Relaxed structures from a DFT study of Bi on Ce's site in CeO2 (Fm-3m)

They can include metastable forms and reference structures, such as a clean host or a free molecule. Learned potentials proposed many of the starting structures, and made any amorphous part.

A periodic cell (BiCe19O40, atomic moments summing to 0.9 μB), relaxed in HSE06:
60
Lattice="-2.7188 5.4377 8.1565 8.1565 5.4377 2.7188 -8.1565 5.4377 -2.7188" pbc="T T T"
O -4.077 4.082 -1.353
O -4.073 6.801 -1.354
O -6.781 6.818 -1.343
Bi 0.005 0.005 0.004
Ce -2.715 2.727 0.004
Ce -5.43 5.445 0.008
Ce 0.005 5.443 0.003
Ce -2.715 8.159 0.007
O -4.072 4.085 1.37
O -1.354 4.082 1.366
O 1.368 4.089 1.364
O 4.088 4.083 1.364
O -6.791 6.801 1.365
O -4.073 6.803 1.369
O -1.356 6.797 1.368
O 1.366 6.804 1.365
O 4.084 6.802 1.363
O -4.071 9.521 1.366
O -1.364 9.508 1.373
O 1.367 9.517 1.368
Ce 0.009 2.725 2.725
Ce -2.713 5.441 2.725
Ce 2.726 5.443 2.724
Ce -5.433 8.162 2.722
Ce 0.005 8.159 2.725
Ce -2.717 10.879 2.727
O -1.353 4.083 4.084
O 1.37 4.083 4.081
O -4.074 6.802 4.083
O -1.353 6.802 4.088
O 1.371 6.8 4.081
O 4.088 6.804 4.085
O 6.799 6.808 4.085
O -9.501 9.507 4.074
O -6.793 9.52 4.081
O -4.078 9.52 4.084
O -1.356 9.521 4.081
O 1.367 9.518 4.08
O -4.079 12.238 4.084
O -1.356 12.24 4.078
Ce 0.01 5.441 5.44
Ce -2.716 8.166 5.442
Ce 2.724 8.16 5.443
Ce -5.435 10.882 5.442
Ce 0.004 10.879 5.44
Ce -2.713 13.595 5.441
O -4.083 6.816 6.791
O -1.351 6.807 6.8
O 1.36 6.805 6.8
O -4.076 9.526 6.801
O -1.353 9.519 6.8
O 1.365 9.524 6.795
O 4.082 9.518 6.806
O -4.075 12.242 6.802
O -1.353 12.234 6.798
O 1.364 12.24 6.798
Ce 0.007 8.164 8.162
Ce 2.721 10.882 8.159
Ce 0.006 13.597 8.159
O 4.082 9.516 9.518

A periodic cell (BiCe19O40, charge -1), relaxed in HSE06:
60
Lattice="-2.7188 5.4377 8.1565 8.1565 5.4377 2.7188 -8.1565 5.4377 -2.7188" pbc="T T T"
O -6.746 6.845 -1.32
Ce -2.719 2.718 -0.017
Ce -5.437 5.438 -0.012
Ce -2.72 8.156 -0.017
O -4.081 4.076 1.339
O -1.363 4.089 1.335
O 1.349 4.087 1.349
O -4.081 6.799 1.339
O -1.363 6.787 1.334
O -4.099 9.519 1.345
O 4.059 4.082 1.353
O -6.797 6.794 1.367
O 1.348 6.787 1.35
O 4.059 6.792 1.353
O -1.411 9.468 1.397
O 1.41 9.468 1.397
Ce -0.004 2.719 2.706
Ce -2.718 5.437 2.695
Ce 2.709 5.437 2.705
Ce -5.437 8.156 2.705
Ce -0.005 8.156 2.706
Ce -2.719 10.875 2.706
O -1.367 4.081 4.046
O -4.076 6.793 4.044
O -1.366 6.792 4.046
O -9.466 9.469 4.017
O 1.352 4.076 4.069
O 1.352 6.799 4.068
O 4.057 6.793 4.064
O 6.744 6.847 4.117
O -6.777 9.518 4.065
O -4.071 9.512 4.063
O -1.352 9.519 4.085
O 1.359 9.519 4.085
O -4.07 12.237 4.062
O -1.351 12.23 4.086
Ce 0.001 5.438 5.424
Ce -2.715 8.156 5.424
Ce 2.719 8.156 5.425
Ce -5.427 10.875 5.425
Ce 0 10.875 5.434
Ce -2.715 13.594 5.424
O -4.128 6.845 6.732
O -1.308 6.844 6.735
O 1.38 6.794 6.785
O -6.776 9.519 6.777
O -4.066 9.526 6.78
O -1.355 9.525 6.795
O 1.363 9.513 6.791
O 4.08 9.518 6.764
O -6.776 12.23 6.776
O -4.066 12.225 6.78
O -1.355 12.225 6.795
O 1.364 12.236 6.792
Bi -2.716 5.435 8.141
Ce 0.002 8.157 8.148
Ce -2.718 10.875 8.143
Ce 2.72 10.875 8.142
Ce 0.002 13.593 8.148
O 4.029 9.469 9.451

A periodic cell (BiCe19O40, atomic moments summing to 0.9 μB), relaxed in HSE06 with forces of up to 0.11 eV/Å left:
60
Lattice="-2.7188 5.4377 8.1565 8.1565 5.4377 2.7188 -8.1565 5.4377 -2.7188" pbc="T T T"
O -4.113 4.052 -1.361
O -6.702 6.918 -1.277
Ce -2.732 2.731 -0.037
Ce -5.435 5.47 -0.005
Ce -2.717 8.152 0.007
O -1.357 4.011 1.333
O -4.082 6.828 1.332
O 4.047 6.771 1.35
O 1.346 6.875 1.342
O -4.109 9.548 1.344
O 1.313 9.609 1.303
O -4.079 4.111 1.366
O 1.369 4.158 1.351
O -1.367 6.725 1.361
O -6.802 6.763 1.387
O -1.428 9.412 1.415
Ce 0.022 2.72 2.704
Ce -2.719 5.419 2.709
Ce 2.722 5.457 2.706
Ce -0.02 8.147 2.718
Ce -5.436 8.155 2.706
Ce -2.724 10.849 2.706
O -1.36 4.103 4.034
O 6.85 6.724 4.017
O -4.075 6.765 4.033
O -9.449 9.412 3.992
O 1.368 9.478 4.032
O -1.371 12.259 4.036
O 1.347 4.045 4.069
O -1.348 6.822 4.103
O 1.379 6.76 4.065
O 4.113 6.83 4.071
O -6.767 9.549 4.068
O -4.063 9.487 4.06
O -1.355 9.541 4.089
O -4.097 12.201 4.064
Ce 0.006 5.413 5.424
Ce -2.741 8.16 5.429
Ce 2.718 8.156 5.423
Ce -5.439 10.889 5.427
Ce 0.001 10.859 5.421
Ce -2.696 13.581 5.41
O -4.153 6.889 6.713
O -1.404 6.723 6.842
O 1.329 6.832 6.778
O -1.363 9.45 6.794
O 1.358 9.549 6.765
O 4.073 9.481 6.813
O -4.093 9.579 6.778
O -6.757 12.209 6.778
O -1.351 12.162 6.769
O -4.062 12.297 6.786
O 1.364 12.268 6.801
Ce -2.721 10.876 8.141
Ce 2.71 10.9 8.132
Ce -0.002 13.593 8.123
Ce 0.011 8.166 8.166
O 1.386 9.49 9.495
O 4.125 9.586 9.545
Bi 5.423 10.871 10.849

A periodic cell (BiCe19O40, charge +1), relaxed in DD-RSH-CAM:
60
Lattice="-2.7188 5.4377 8.1565 8.1565 5.4377 2.7188 -8.1565 5.4377 -2.7188" pbc="T T T"
O -6.845 6.75 -1.411
O -4.1 4.074 -1.349
O -4.105 6.803 -1.348
Ce -2.72 2.724 0.011
Ce -5.429 5.435 0.008
Ce 0.002 5.439 0.001
Ce -2.723 8.151 0.004
O -6.792 6.804 1.33
O 1.322 9.547 1.322
O -1.308 9.565 1.308
O -4.072 4.08 1.376
O -1.356 4.078 1.379
O 1.378 4.066 1.357
O -4.072 6.792 1.378
O -1.357 6.811 1.375
O 1.377 6.801 1.359
O -4.047 9.51 1.362
Ce 0.004 2.726 2.723
Ce -2.719 5.439 2.736
Ce 2.736 5.437 2.721
Ce -5.437 8.159 2.716
Ce 0.008 8.152 2.724
Ce -2.726 10.88 2.727
O 6.839 6.766 4.041
O -1.347 4.073 4.108
O 1.378 4.085 4.073
O -4.083 6.805 4.107
O -1.351 6.802 4.102
O 1.377 6.798 4.073
O 4.103 6.803 4.083
O -6.825 9.509 4.075
O -4.097 9.522 4.082
O -1.37 9.513 4.05
O 1.364 9.512 4.056
O -9.565 9.564 4.13
O -4.093 12.234 4.085
O -1.369 12.241 4.057
Ce 0.009 5.444 5.43
Ce -2.723 8.165 5.433
Ce 2.72 8.157 5.44
Ce -5.452 10.875 5.437
Ce 0.002 10.878 5.423
Ce -2.727 13.589 5.437
O -4.027 6.749 6.85
O -1.398 6.768 6.833
O 1.337 6.801 6.795
O -4.093 9.504 6.802
O -1.36 9.514 6.779
O 1.355 9.519 6.781
O 4.076 9.512 6.822
O -4.096 12.237 6.802
O -1.361 12.249 6.782
O 1.356 12.232 6.779
Ce 0.005 8.162 8.147
Bi -2.716 5.439 8.156
Ce 2.711 10.871 8.151
Ce 0.005 13.588 8.155
O 1.383 9.511 9.508
O 1.389 12.242 9.506
O 4.117 9.546 9.556

A periodic cell (BiCe19O40, atomic moments summing to 0.9 μB), relaxed in DD-RSH-CAM with forces of up to 0.11 eV/Å left:
60
Lattice="-2.7188 5.4377 8.1565 8.1565 5.4377 2.7188 -8.1565 5.4377 -2.7188" pbc="T T T"
O -4.08 4.084 -1.352
O -4.071 6.801 -1.352
O -6.779 6.821 -1.339
Bi 0.004 0.004 0.003
Ce -2.717 2.729 0
Ce -5.433 5.447 0.01
Ce 0.006 5.443 0.006
Ce -2.715 8.16 0.009
O -4.073 4.088 1.366
O -1.353 4.079 1.366
O 1.369 4.092 1.364
O -6.792 6.803 1.369
O -4.073 6.802 1.365
O -1.357 6.794 1.368
O 1.365 6.806 1.364
O 4.084 6.8 1.361
O -4.078 9.521 1.362
O -1.366 9.502 1.377
O 1.364 9.518 1.365
Ce 0.01 2.724 2.724
Ce -2.713 5.44 2.728
Ce 2.728 5.447 2.721
Ce -5.433 8.162 2.724
Ce 0.003 8.155 2.727
Ce -2.719 10.873 2.723
O -1.349 4.083 4.082
O 1.366 4.084 4.083
O -4.072 6.803 4.078
O -1.352 6.802 4.089
O 1.371 6.799 4.085
O 4.087 6.807 4.084
O 6.801 6.804 4.081
O -9.495 9.501 4.07
O -6.789 9.522 4.083
O -4.074 9.52 4.085
O -1.356 9.522 4.083
O 1.363 9.517 4.081
O -4.076 12.235 4.082
O -1.359 12.24 4.076
Ce 0.01 5.442 5.442
Ce -2.716 8.163 5.442
Ce 2.724 8.165 5.444
Ce -5.436 10.881 5.444
Ce 0.005 10.88 5.44
Ce -2.71 13.598 5.438
O -4.087 6.821 6.787
O -1.354 6.802 6.803
O 1.364 6.806 6.803
O -4.075 9.53 6.801
O -1.353 9.518 6.8
O 1.363 9.525 6.8
O 4.085 9.517 6.805
O -4.074 12.244 6.802
O -1.354 12.232 6.797
O 1.366 12.24 6.802
Ce 0.006 8.162 8.165
Ce 2.724 10.883 8.155
Ce 0.008 13.595 8.159
O 1.369 9.519 9.517
O 4.085 9.519 9.52

A periodic cell (BiCe19O40, charge -1), relaxed in DD-RSH-CAM with forces of up to 0.16 eV/Å left:
60
Lattice="-2.7188 5.4377 8.1565 8.1565 5.4377 2.7188 -8.1565 5.4377 -2.7188" pbc="T T T"
O -6.744 6.848 -1.315
Ce -2.716 2.715 -0.018
Ce -5.444 5.438 -0.012
Ce -2.716 8.159 -0.018
O -4.082 4.078 1.334
O -1.364 4.09 1.336
O -4.082 6.798 1.334
O -1.364 6.786 1.335
O -4.104 9.517 1.343
O 1.35 4.089 1.35
O -6.799 6.796 1.373
O 1.348 6.785 1.351
O -1.416 9.465 1.399
O 1.412 9.465 1.402
Ce -0.005 2.715 2.704
Ce -2.716 5.437 2.698
Ce 2.712 5.438 2.704
Ce -5.437 8.156 2.706
Ce -0.005 8.159 2.704
Ce -2.718 10.875 2.697
O -1.364 4.08 4.045
O -4.075 6.795 4.038
O -1.364 6.793 4.045
O -9.461 9.466 4.014
O 1.347 4.078 4.069
O 1.347 6.798 4.069
O 4.052 6.795 4.062
O 6.74 6.849 4.118
O -6.771 9.516 4.068
O -4.065 9.515 4.061
O -1.354 9.518 4.086
O 1.357 9.517 4.092
O -4.064 12.234 4.059
O -1.353 12.231 4.086
Ce 0.002 5.438 5.431
Ce -2.714 8.154 5.427
Ce 2.719 8.156 5.425
Ce -5.43 10.875 5.427
Ce -0.002 10.875 5.431
Ce -2.713 13.596 5.426
O -4.13 6.848 6.726
O -1.303 6.846 6.732
O 1.386 6.795 6.787
O -6.776 9.518 6.78
O -4.066 9.527 6.778
O -1.354 9.527 6.795
O 1.364 9.515 6.797
O 4.081 9.516 6.758
O -6.776 12.231 6.78
O -4.067 12.223 6.778
O -1.354 12.223 6.795
O 1.364 12.235 6.798
Bi -2.715 5.435 8.14
Ce -0.003 8.153 8.149
Ce -2.719 10.875 8.143
Ce 2.726 10.875 8.143
Ce -0.002 13.597 8.149
O 4.028 9.465 9.445
O 1.339 9.518 9.508
O 1.338 12.232 9.508

A periodic cell (BiCe19O40, atomic moments summing to 0.9 μB), relaxed in DD-RSH-CAM with forces of up to 0.14 eV/Å left:
60
Lattice="-2.7188 5.4377 8.1565 8.1565 5.4377 2.7188 -8.1565 5.4377 -2.7188" pbc="T T T"
O -4.125 4.003 -1.352
O -6.683 6.965 -1.258
Ce -2.732 2.73 -0.042
Ce -5.43 5.474 0.005
Ce -2.72 8.144 0.011
O -1.351 3.956 1.323
O -4.099 6.87 1.316
O 1.337 6.92 1.34
O -4.133 9.596 1.335
O 1.297 9.636 1.286
O -4.072 4.153 1.376
O 1.375 4.208 1.358
O -6.806 6.72 1.405
O -1.372 6.676 1.367
O 4.034 6.723 1.357
O -1.467 9.345 1.457
Ce 0.019 2.725 2.707
Ce -2.718 5.416 2.712
Ce 2.724 5.464 2.709
Ce -0.026 8.144 2.724
Ce -5.436 8.162 2.705
Ce -2.733 10.839 2.707
O -1.371 4.158 4.02
O -4.07 6.724 4.014
O 6.855 6.673 4.009
O -9.403 9.344 3.952
O -4.044 9.442 4.049
O 1.37 9.442 4.013
O -1.386 12.307 4.027
O 1.322 4.004 4.08
O 1.394 6.725 4.064
O -1.333 6.871 4.109
O 4.129 6.88 4.082
O -6.744 9.589 4.074
O -1.348 9.591 4.109
O -4.111 12.156 4.064
Ce 0.014 5.405 5.42
Ce -2.737 8.166 5.426
Ce 2.719 8.163 5.424
Ce -5.444 10.894 5.422
Ce 0.003 10.854 5.423
Ce -2.689 13.583 5.407
O -4.187 6.963 6.674
O 1.361 9.595 6.748
O -1.415 6.672 6.84
O 1.316 6.873 6.77
O -1.365 9.392 6.807
O 4.067 9.44 6.833
O -4.092 9.643 6.77
O -1.344 12.109 6.772
O -6.749 12.153 6.772
O 1.377 12.314 6.818
O -4.055 12.359 6.791
Ce -2.719 10.878 8.145
Ce 2.715 10.909 8.131
Ce -0.002 13.586 8.12
Ce 0.018 8.164 8.171
O 1.399 9.441 9.479
O 4.128 9.633 9.559
Bi 5.43 10.871 10.857
